DFT results

* ScSI (Pmmn): vdW-DF-cx E_form -1.70 eV/atom
* CsMnSb (P4/nmm): r2SCAN+rVV10 maximum local magnetic moment 4.28 μ_B, saturation magnetic polarisation Js 0.00 T, ferromagnetic stabilization energy relative to the lowest competing magnetic order -239 meV per magnetic atom [measured: ordered moment 4.31 μB (for Mn, at 10 K, by neutron diffraction)]
* MgPdP (P-62m): DFT-r2SCAN width of the transparency window above the lowest plasmon 0.00 eV, width of the hyperbolic energy window 0.00 eV, CIE 1976 a,b chroma 15, perceptual lightness L* 61, CIE a* -8, CIE 1976 colour parameter b* -12
* PbLa2S4 (I-42d): evGW0 theoretical energy gap 3.84 eV
* LiPbTb3Te3 (Pm-3m): DFT-r2SCAN (remark: 4f moments left out) magnetic moment 0.00 Bohr magnetons per atom
* Ca2GaGe (Amm2): DFT-r2SCAN E_form -0.70 eV/atom
* BaHg2Tl2 (I4/mmm): DFT-r2SCAN average volume per atom 31.0 Å^3/atom [measured: BaHg2Tl2 (P42/mnm): volume 29.02 Å³/atom (293 K, diffraction)]
* Cs2PbSe2 (C2/c): DFT-PBE average volume per atom 45.0 Å^3/atom
* Mn2O3 (R-3): DFT-HSE06 maximum local magnetic moment 4.08 μ_B, saturation magnetic polarisation Js 0.00 T, ferromagnetic stabilization energy relative to the lowest competing magnetic order -53 meV per magnetic atom [measured: Mn2O3 (Pbca): ordered moment 3.5 μB (for Mn, 2 K, neutron powder diffraction)]
* Li2GeO3 (Cmc2_1): DFT-r2SCAN electronic dielectric constant 2.86, wavenumber of the softest optical phonon 155 1/cm, highest Γ-point phonon frequency including LO–TO splitting 903 1/cm, Pekar factor 1/ε∞ − 1/ε_0 0.194
* Li2PdGe (Fm-3m): DFT-r2SCAN E_form -0.38 eV/atom
* ThGeO4 (I41/a): DFT-HSE06 theoretical min. direct gap 6.12 eV
* Cs2SrSnBr6 (I4/m): r2SCAN+rVV10 E_form -1.80 eV/atom
* BAsO3 (Cc): DFT-r2SCAN magnetic moment 0.00 Bohr magnetons per atom
* ordered Hg0.5Cd0.5Se (P-4m2): r2SCAN+rVV10 crystallographic density Dx 6.81 g cm⁻³, formation energy with respect to competing phases 17 meV per atom, cohesive energy 2.34 eV/atom
* Cu2ZnSnSe3S (P1): DFT-HSE06 E_form -0.54 eV/atom